Simulation summary

Q: What does PET-MAD-S 1.6 (machine-learned potential) give for Lu2Y intermetallic (R-3m, no. 166) (remark: without LO-TO splitting)?
A: The maximum zone-center phonon frequency (no LO-TO splitting) is 109 cm^-1.

Task: estimate the PBE result for potassium scandium hafnium oxide (KScHf2O6) (P4/mmm, no. 123).
Answer: computed band gap E_g 1.81 eV

Q: What does LDA give for B1 indium mononitride?
A: The electronic density of states near the Fermi level (within about 0.2 eV) is 0.037 states/eV per atom.

Q: What does PBE give for Pt3PdZn4 (Pmm2)?
A: The electronic density of states near the Fermi level (within about 0.2 eV) is 0.236 states/eV per atom.

When Cd2As2O7 (C2/m) is measured, the volume is 13.55 Å³/atom (293 K, diffraction).
Q: What does PBEsol give for cadmium diarsenate (Cd2As2O7) (Fd-3m, no. 227)?
A: The cell volume per atom is 10.8 Å^3/atom.

Task: estimate the SevenNet-0+D3(BJ) (machine-learned potential) result for ordered Zr0.5Ti0.5SSe (P3m1, no. 156).
Answer: cell volume per atom 20.9 Å^3/atom

When unstrained Mo2N (I41/amd) is measured, the volume is 11.76 Å³/atom (diffraction).
Task: estimate the PET-OMAD-S (machine-learned potential) result for beta-dimolybdenum nitride ((001) in-plane biaxial strain of +2.4%).
Answer: cell volume per atom 12.1 Å^3/atom

Q: What does PET-OMAD-S (machine-learned potential) give for ordered In0.8Al0.2As0.2Sb0.8 (R3m, no. 160)?
A: The elastic stiffness constant C44 is 20.50 GPa, the polycrystalline Poisson's ratio ν (Hill average) is 0.286, the Vickers hardness (empirical model) is 3.522 GPa, the polycrystalline P-wave velocity is 3.792 km/s, the polycrystalline shear wave velocity is 2.076 km/s and the Debye temperature from elastic constants is 216.7 K.

Q: What does PBEsol give for ordered In0.5GaAl0.5O3 (R3, no. 146) (+1.5% uniaxial deformation along [1-100])?
A: The m_e* is 0.24 m0.

Task: estimate the PET-OMat-S (machine-learned potential) result for Sc2Mn2N3Cl3 (P-6m2).
Answer: cell volume per atom 16.3 Å^3/atom

Experimentally, FeP (Pnma) has an ordered moment of 0.41 μB (MnP type, for Fe, double helix).
Q: What does PBE give for MnP-type iron(III) phosphide (Pnma, no. 62)?
A: The largest on-site spin moment is 0.610 Bohr magnetons.

Task: estimate the PBEsol result for HgMnSSe (Cm, no. 8) ((001) in-plane biaxial strain of +1.5%).
Answer: cell volume per atom 24.7 Å^3/atom

Task: estimate the PBEsol result for Al3Mn (Pm-3m).
Answer: cell volume per atom 13.9 Å^3/atom

Task: estimate the PBE+D3(BJ) result for sodium lead tin oxide (Na2PbSnO4) (P-6m2, no. 187) (at 10 gigapascals).
Answer: electronic density of states near the Fermi level (within about 0.2 eV) 0.127 states/eV per atom

As measured, SrHfO3 (Pnma) has a band gap of 6.1 eV (film, spectroscopic ellipsometry).
Q: What does HSE06@PBE give for strontium hafnium oxide (SrHfO3) (Pm-3m, no. 221) (at 20 gigapascals)?
A: The computed E_g (direct) is 5.886 eV.

Task: estimate the PBEsol result for ordered MnS0.5Se0.5 (R-3m, no. 166) (+4.5% (0001) biaxial strain, out-of-plane dimension fixed).
Answer: net spin moment 0.00 μB/atom

Q: What does LDA give for ordered KAgSe0.5Te0.5 (P4mm, no. 99) (remark: doubtful)?
A: The hole conductivity effective mass (directional harmonic mean) is 0.230 m0.

Q: What does r2SCAN+SOC give for Ge2C3 (R-3m, no. 166)?
A: The m_e* is 0.18 m0.

Task: estimate the GFN1-xTB (tight binding) result for AlB5N6 (Cm) (+0.8% biaxial strain in the (001) plane).
Answer: computed band gap E_g 3.42 eV

Q: What does MACE-MPA-0+D3(BJ) (machine-learned potential) give for aluminum bismuth oxide (AlBiO3) (R-3, no. 148) (+2.4% (0001) biaxial strain, out-of-plane dimension fixed) (remark: without LO-TO splitting)?
A: The maximum zone-center phonon frequency (no LO-TO splitting) is 631 cm^-1.

Q: What does PBEsol give for a 2D sheet of SnBiSbS4 (remark: doubtful)?
A: The ionisation energy is 5.84 eV.

Q: What does PBEsol give for iridium platinum nickel silicide (Ir2PtNiSi4) (Pm, no. 6) ((001) in-plane biaxial strain of -1%)?
A: The electronic density of states near the Fermi level (within about 0.2 eV) is 0.196 states/eV per atom, the energy difference ΔE with respect to the unstrained lattice is 3.315 meV per atom and the average of the two in-plane principal stresses (tension taken as positive) is -3.796 GPa.

Q: What does SCAN give for rubidium cadmium hafnium telluride (Rb2CdHfTe4) (P-6m2, no. 187) (remark: doubtful)?
A: The electronic density of states near the Fermi level (within about 0.2 eV) is 0.640 states/eV per atom.

Q: What does PBEsol give for lead zinc telluride (PbZnTe2) (P-4m2, no. 115) (lattice parameters set to HgZnTe2 values)?
A: The computed band gap E_g is 0.00 eV.